Simulation summary

PET-MAD-S 1.6+D3(BJ) (machine-learned potential) gives SnPtS2Se2 [No. 12] (uniaxial strain ∥ [001]: +0.8%) (remark: without LO-TO splitting) a highest phonon wavenumber at q = 0 (without LO–TO splitting) of 321 cm^-1.
PET-OMat-S (machine-learned potential) predicts that CN [Pnnm] (-3% biaxial strain in the (010) plane) (remark: without LO-TO splitting) has a highest phonon wavenumber at q = 0 (without LO–TO splitting) of 1399 cm^-1. As measured, unstrained CN (Pbca) has a highest zone-centre phonon of 2340 cm⁻¹ (20 K, Raman spectroscopy).
PET-OMat-S (machine-learned potential) gives Ni3CuN [Pm-3m] (remark: without LO-TO splitting) a highest phonon wavenumber at q = 0 (without LO–TO splitting) of 556 cm^-1.
HSE12+SOC predicts that CsCl-type AuMg (+1.5% (001) biaxial strain) (remark: doubtful: the k-mesh, or the interpolation on it, may be too coarse; without LO-TO splitting) has a highest phonon wavenumber at q = 0 (without LO–TO splitting) of 196 cm^-1.